Simulation summary

Compound  Symmetry  System  experiment  Theory  Result
Li2PdGa  F-43m, no. 216  -  -  DFT-r2SCAN  shear modulus 30 GPa; Young's modulus 80 GPa
SrRhAl4Si2  P4/mmm  -  -  Meep, on r2SCAN  wire-grid extinction ratio at 365 nm 35.3 dB; wire-grid transmittance at 365 nm 66 %
CrB4O6N  F-43m, no. 216  -  -  r2SCAN+U  Debye mean of the sound speeds 7.92 km/s; highest sound speed in any direction 12.11 km/s; lowest sound speed in any direction 7.06 km/s; acoustic impedance of a polycrystal 43.3 MRayl; least lattice thermal conductivity at 300 K by Cahill's model 1.86 W/(m K)
breyite (CaSiO3)  P-1  -  -  DFT-r2SCAN  net moment 0.00 μB per atom
Cu2GeO4  I41/amd, no. 141  temperature: 300  -  Boltzmann equation in PET-OMat, on a structure that the potential relaxed and DFT didn't  mean lattice thermal conductivity at 300 K by the Boltzmann equation in a learned potential 13.72 W/(m K); lattice thermal conductivity in its best direction at 300 K by the Boltzmann equation in a learned potential 18.79 W/(m K); lattice thermal conductivity in its worst direction at 300 K by the Boltzmann equation in a learned potential 3.56 W/(m K); ratio of the best direction's lattice thermal conductivity to the worst's at 300 K by the Boltzmann equation in a learned potential 5.28; mean lattice thermal conductivity with one isotope of each element at 300 K by the Boltzmann equation in a learned potential 13.95 W/(m K); mean width of the phonons, as a share of their frequency, at 300 K by the Boltzmann equation in a learned potential 1.30 %
LiBF4 (lithium fluoroborate)  Cmcm, no. 63  -  -  r2SCAN+rVV10  net moment 0.00 μB per atom
BaMgPt2O6  C2221  (001) surface  -  DFT-r2SCAN  surface energy 0.88 J/m²
BaRe4Si4  I4/m  -  -  DFT-r2SCAN  density 10.18 g/cm³; energy above competing phases 138 meV/atom; cohesive energy 5.87 eV/atom; states at Fermi level 0.66 per eV per atom
CsInO2  I-42d  -  -  r2SCAN+rVV10  largest acousto-optic figure of merit for longitudinal sound 6.10 10⁻¹⁵ s³/kg; largest Brillouin figure n⁷p²/ρv 95.8 10⁻⁹ m² s/kg; change of the mean refractive index with pressure 7.18 10⁻³ per GPa; largest stress-optic coefficient 22.9 per TPa
Sr3Ca2Hf4O13  Cmc21  -  -  DFT-HSE06  energy of formation -3.41 eV per atom
Na2LaSbS4  C2, no. 5  -  -  r2SCAN+rVV10  volume 24.1 Å³ per atom
Na4B5C5  Cm, no. 8  -  -  PBEsol with the coupling to phonons  Sommerfeld coefficient γ 12.39 mJ/(mol K²)
ordered Cd0.5Zn0.5SiAs2  I-4, no. 82  -  -  DD-RSH-CAM with spin-orbit coupling  computed excess of the least direct gap over the band gap by DD-RSH-CAM 0.00 eV
ordered ZnSn0.5Si0.5P2  I-4, no. 82  -  -  DFT-r2SCAN  shear modulus 50 GPa; Young's modulus 125 GPa
In2Al2SnTe4  C2, no. 5  temperature: 300  -  Boltzmann equation in r2SCAN+rVV10  mean lattice thermal conductivity at 300 K by the Boltzmann equation in r2SCAN 3.70 W/(m K); lattice thermal conductivity in its worst direction at 300 K by the Boltzmann equation in r2SCAN 3.19 W/(m K); ratio of the best direction's lattice thermal conductivity to the worst's at 300 K by the Boltzmann equation in r2SCAN 1.35; mean width of the phonons, as a share of their frequency, at 300 K by the Boltzmann equation in r2SCAN 1.00 %; share of the lattice thermal conductivity that is tunnelling between modes at 300 K by the Boltzmann equation in r2SCAN 1.00 %
NaCl-type thallous bromide  -  -  TlBr (Pm-3m): band gap 2.63 eV (single crystal, luminescence excitation spectra)  DD-r2SCANH with spin-orbit coupling  computed band gap 3.32 eV
ZnGa2GeO6  R3, no. 146  -  -  DFT-r2SCAN  density 6.44 g/cm³; energy above competing phases 73 meV/atom; cohesive energy 4.69 eV/atom
Hg4BeSe5  I-4  -  -  r2SCAN+rVV10  volume 26.0 Å³ per atom
LuRuB2  Pnma, no. 62  -  -  DFT-r2SCAN  net moment 0.00 μB per atom
CaGaN  P4/nmm  spin-orbit: if heavy  -  phonons alone in r2SCAN, at 300 K  phonon-limited resistivity at 300 K in r2SCAN, with any correction for spin-orbit coupling 14.09 μΩ cm; mean free path of electrons at 300 K in r2SCAN, with any correction for spin-orbit coupling 17.8 nm
RuNbN  P4/nmm, no. 129  -  -  DFT-r2SCAN  energy of formation -0.69 eV per atom
silicon-I  -  -  thermal conductivity 148 W/(m K) (fcc, 298 K)  Boltzmann equation in r2SCAN  share of the lattice thermal conductivity that is tunnelling between modes at 300 K by the Boltzmann equation in r2SCAN 0.53 %; ratio of the best direction's lattice thermal conductivity to the worst's at 300 K by the Boltzmann equation in r2SCAN 1.00; lattice thermal conductivity in its worst direction at 300 K by the Boltzmann equation in r2SCAN 159.73 W/(m K); mean width of the phonons, as a share of their frequency, in r2SCAN at 300 K 0.3 %; mean lattice thermal conductivity at 300 K by the Boltzmann equation in r2SCAN 159.73 W/(m K)
LaYSbS  R3m, no. 160  -  -  DFT-r2SCAN  energy of formation -1.86 eV per atom
Fe5Al3  Im-3m  (310) surface  -  DFT-r2SCAN  surface energy 2.09 J/m²